First-principles data

| Crystal | Symmetry | System | Theory | Remark | Result | observed |
|---|---|---|---|---|---|---|
| Ga8Te3S5 | P1, no. 1 | - | PBEsol+D3 | - | calculated width of the largest electronic gap close to EF 0.324 eV; calculated HOMO-LUMO gap 0.324 eV | - |
| lanthanum diselenide | P2_1/c, no. 14 | - | HSE06 | - | calculated Eg^dir 1.280 eV | - |
| ZrRuPdGa | I-4m2 | - | r²SCAN+rVV10 | - | density of states within about 0.4 eV of the Fermi energy 0.314 states/eV per atom | - |
| baddeleyite-type titanium(IV) oxide | P2_1/c, no. 14 | - | HSE06 | - | calculated width of the largest electronic gap close to EF 3.838 eV; calculated HOMO-LUMO gap 3.838 eV | TiO2 (anatase, I41/amd): band gap 3.14 eV (powder, single-beam photoacoustic spectroscopy) |
| Co2BiO6 | P-31m, no. 162 | (11-20) surface, 4.9 Å film | r2SCAN | - | calculated band gap 0.00 eV | - |
| BaW2O6 | C2/m | Cs substituting for Ba, 1 in 4 | HSE06 | doubtful: it includes the strain energy of another functional's geometry | ΔE_sub 5.24 eV | - |
| Pd2CoNi3Sn8 | P1, no. 1 | - | MACE-MPA-0 (machine-learned potential) | - | volume 19.2 Å³/atom | - |
| NiAu2 | I4/mmm, no. 139 | - | HSE06 | doubtful: it includes the strain energy of another functional's geometry | heat of formation 0.14 eV atom⁻¹ | - |
| CsInBr2 | C2/c | (001) surface, 13.3 Å film | PBEsol | - | ionization potential 4.46 eV | - |
| Na2PtS2 | Immm | (010) surface, 9.9 Å film | PBEsol | - | calculated band gap 0.00 eV | - |
| YPt2Ge | Pnma, no. 62 | Al(Ge), 1 in 8 | HSE06 | - | density of states within about 0.4 eV of the Fermi energy 0.274 states/eV per atom | - |
| Mg4Pt4ZnIn3 | P-43m, no. 215 | - | PBEsol | doubtful | energy relative to the composition-weighted average of MgPtIn and MgPtZn in their F-43m forms 12.32 meV per atom | - |
| YPo | Fm-3m, no. 225 | - | vdW-DF2 | - | density of states within about 0.4 eV of the Fermi energy 0.746 states/eV per atom | - |
| WC-type HfS | P-6m2 | (11-20) surface, 11.7 Å film | PBEsol | - | specific surface energy 2.12 J/m² | - |
| aluminum orthoniobate | C2/c, no. 15 | - | PBEsol | without LO-TO splitting | ω_max(Γ) 776 cm^-1 | - |
| Sr4GeSeI2 | P2/m, no. 10 | neutral V(I) (site 2 of 2), 32-atom cell, from the pure elements | LDA | doubtful: it includes the strain energy of another functional's geometry | ΔEf 4.04 eV | - |
| La3Rh2CuIn3 | P-62m, no. 189 | (10-10) surface, 19.5 Å film | r2SCAN | - | mean NN distance 2.866 angstrom; film thickness t from the outermost nuclear positions 18.44 angstrom; shortest interatomic distance 2.722 angstrom | - |
| Ir2PdSi2 | P4/mbm, no. 127 | (100) surface, 17.5 Å film | r2SCAN | - | mean NN distance 2.456 angstrom; film thickness t from the outermost nuclear positions 16.03 angstrom; shortest interatomic distance 2.391 angstrom | - |
| Ba6Mg5Ag | Cmmm | - | HISS | - | calculated band gap 0.00 eV | - |
| scheelite lutetium vanadate | - | Dy(Lu), 25% Dy | MVS | - | calculated width of the largest electronic gap close to EF 1.563 eV | undoped LuVO4 (I41/amd): band gap 3.8 eV (single crystal) |
| wolframite-type magnesium wolframate | P2/c, no. 13 | - | HSE06 | - | calculated width of the largest electronic gap close to EF 4.954 eV; calculated HOMO-LUMO gap 4.954 eV | optical gap 4.17 eV (at an unstated temperature, by ultraviolet–visible spectroscopy, on a sample made by solid-state reaction) |
| Zr2CoNi | P2_1/m, no. 11 | (010) surface, 8.0 Å film | LDA | - | density of states within about 0.2 eV of the Fermi energy 0.880 states/eV per atom | - |
| CuGeAsSe | R3m | (11-20) surface, 3.9 Å film | BEEF-vdW | - | E_vac − E_CBM 4.42 eV | - |
| NiAlGe | F-43m, no. 216 | - | PBEsol | - | heat of formation -0.45 eV atom⁻¹ | - |